K6Si2O7 (P21/c): calculated and measured properties

### Volume
| source | value | notes |
|---|---|---|
| MACE-MPA-0 (machine-learned potential) | 17.76 Å³/atom | calculated |
| r²SCAN | 16.95 Å³/atom | calculated |
| GGA-PBE | 17.75 Å³/atom | calculated |
| CHGNet 0.3.0+D3(BJ) (machine-learned potential) | 17.03 Å³/atom | calculated |
| GGA-PBEsol | 16.85 Å³/atom | calculated |
| PET-OMAD-S (machine-learned potential) | 16.86 Å³/atom | calculated |
| r2SCAN+rVV10 | 16.24 Å³/atom | calculated |
| lab | 17.05 Å³/atom | diffraction |